Computed values

1. CdCr<sub>2</sub>Si<sub>2</sub>O<sub>8</sub> (space group P-3c1, no. 165): PBE+U net spin moment 0.00 μB per atom
2. InSb (space group Cmcm, no. 63), (100) biaxial strain, ε<sub>∥</sub> = +2%, ε<sub>⊥</sub> = 0: MS-PBEl near-Fermi-level density of states (DOS, window half-width ≈ 0.4 eV) 0.409 states/eV per atom, strain-induced change in total energy 7.577 meV per atom, average in-plane stress (σ<sub>xx</sub> + σ<sub>yy</sub>)/2 (tensile > 0) 1.852 GPa
3. In<sub>3</sub>AlP<sub>2</sub>Sb<sub>2</sub> (space group Amm2, no. 38): HSE06 theoretical VBM–CBM gap 0.70 eV
4. 21H-SiC, (0001) biaxial strain, ε = +1.5%: EDIP (force field) average volume per atom 10.6 Å3/atom [observed: unstrained SiC (R3m): volume = 10.33 Å³/atom (diffraction)]
5. Hf2Sn (space group P63/mmc): r2SCAN density 12.35 g/cm3, average nearest-neighbor distance 2.909 Å, cell length a 4.996 Å, c 5.919 Å, mean distance between the Hf site and its first-shell neighbors 3.154 Å
6. FeCo2Ni9 (space group P4/mmm), at 4 GPa: PBEsol net spin moment 0.95 μB per atom
7. Pb3Sn3S4Se2 (space group P3m1), -1% uniaxial strain along [11-20]: r2SCAN (remark: doubtful: the cells may differ in a second way, such as a distortion that only some of them made, so their differences needn't come from the stated change) cell length a 4.266 Å, c 20.73 Å, density 6.532 g/cm3, average nearest-neighbor distance 2.836 Å, minimum distance from Pb to its nearest neighbors 2.872 Å, maximum first-shell Pb–neighbour separation r<sub>max</sub> 3.141 Å
8. InAl<sub>4</sub>As<sub>4</sub>Sb (space group I-4m2, no. 119): GFN1-xTB (tight binding) average volume per atom 23.2 Å3/atom